DFT results

compound, space group, measured, theory, result
In4P3As, "Amm2, No. 38", -, PBEsol, volumetric mass density 4.995 g/cm³; mean distance to the closest neighbouring atom 2.556 Å; a-axis length 4.195 Å; unit-cell parameter b 8.388 Å; unit-cell parameter c 11.85 Å; mean distance between the indium site and the 4 closest atoms 2.568 Å
HgCd3Se4, "Cmmm, No. 65", -, PBEsol, volumetric mass density 7.757 g/cm³; mean distance to the closest neighbouring atom 2.707 Å; a-axis length 8.147 Å; unit-cell parameter b 11.19 Å; unit-cell parameter c 4.009 Å; mean distance between the mercury site and the 2 closest atoms 2.616 Å
SnCdAu2S4, "I-42m, No. 121", -, r2SCAN, volumetric mass density 6.476 g/cm³; mean distance to the closest neighbouring atom 2.474 Å; a-axis length 5.792 Å; unit-cell parameter c 11.51 Å; mean distance between the gold site and the 4 closest atoms 2.500 Å
SnAu5, "R32, No. 155", "density 16300 kg/m³ (ζ'), a = 5.092, c = 14.333 Å (diffraction)", PBE, volumetric mass density 16.16 g/cm³; mean distance to the closest neighbouring atom 2.947 Å; a-axis length 5.177 Å; unit-cell parameter c 14.66 Å; mean distance between the tin site and the 12 closest atoms 2.995 Å
SnZnO2, "P4mm, No. 99", -, rev-vdW-DF2, volumetric mass density 5.195 g/cm³; mean distance to the closest neighbouring atom 2.073 Å; a-axis length 3.882 Å; unit-cell parameter c 4.583 Å; mean distance between the zinc site and the 4 closest atoms 2.017 Å
SrSiS3, "R3m, No. 160", -, rev-vdW-DF2, volumetric mass density 3.381 g/cm³; mean distance to the closest neighbouring atom 2.588 Å; a-axis length 3.723 Å; unit-cell parameter c 26.01 Å; mean distance between the silicon site and the 6 closest atoms 2.510 Å
Ga3AlN4, "P-6m2, No. 187", -, PBE+D3(BJ), volumetric mass density 3.967 g/cm³; mean distance to the closest neighbouring atom 1.836 Å; a-axis length 3.180 Å; unit-cell parameter c 13.96 Å; mean distance between the gallium site and the 3 closest atoms 1.836 Å
MgSn5O6, Cm, -, PBE, volumetric mass density 5.270 g/cm³; mean distance to the closest neighbouring atom 2.140 Å; a-axis length 11.38 Å; unit-cell parameter b 5.481 Å; unit-cell parameter c 7.425 Å; β (conventional cell) 103.8 °
thallium pertechnetate, "I4_1/a, No. 88", -, PBEsol, volumetric mass density 5.808 g/cm³; mean distance to the closest neighbouring atom 1.902 Å; a-axis length 5.726 Å; unit-cell parameter c 12.77 Å; mean distance between the thallium site and the 8 closest atoms 2.863 Å
Ir3Pt, "P2/m, No. 10", -, PBE, volumetric mass density 21.13 g/cm³; mean distance to the closest neighbouring atom 2.662 Å; a-axis length 2.724 Å; unit-cell parameter b 4.764 Å; unit-cell parameter c 4.675 Å; β (conventional cell) 91.16 °
NaAu7O4, C2/m, -, PBE, volumetric mass density 10.96 g/cm³; mean distance to the closest neighbouring atom 2.066 Å; a-axis length 6.938 Å; unit-cell parameter b 6.647 Å; unit-cell parameter c 9.639 Å; β (conventional cell) 92.82 °
Re2ScSiC, "Cmcm, No. 63", -, PBEsol, volumetric mass density 10.29 g/cm³; mean distance to the closest neighbouring atom 2.167 Å; a-axis length 3.844 Å; unit-cell parameter b 10.75 Å; unit-cell parameter c 7.145 Å; mean distance between the scandium site and the 4 closest atoms 2.662 Å
LiZnN, P42/mmc, "LiZnN (antifluorite type, F-43m): density 4.61 g/cm³", LDA, volumetric mass density 5.106 g/cm³; mean distance to the closest neighbouring atom 2.089 Å
K6Cl5I, "Cmmm, No. 65", -, PBEsol, volumetric mass density 2.297 g/cm³; mean distance to the closest neighbouring atom 3.111 Å; a-axis length 6.401 Å; unit-cell parameter b 19.02 Å; unit-cell parameter c 6.400 Å; mean distance between the potassium site and the 6 closest atoms 3.191 Å
ruthenium, -, "density 12.41 g/cm³ (hexagonal, 293 K), a = 2.706, c = 4.282 Å (polycrystal, X-ray diffraction)", PBE, volumetric mass density 12.20 g/cm³; mean distance to the closest neighbouring atom 2.661 Å; a-axis length 2.720 Å; unit-cell parameter c 4.296 Å; mean distance between the ruthenium site and the 12 closest atoms 2.690 Å
Ti2Te3, "P-31c, No. 163", -, PBEsol, volumetric mass density 6.665 g/cm³; mean distance to the closest neighbouring atom 2.740 Å; a-axis length 6.637 Å; unit-cell parameter c 12.50 Å; d_avg (Ti site to first-shell neighbours) 2.795 Å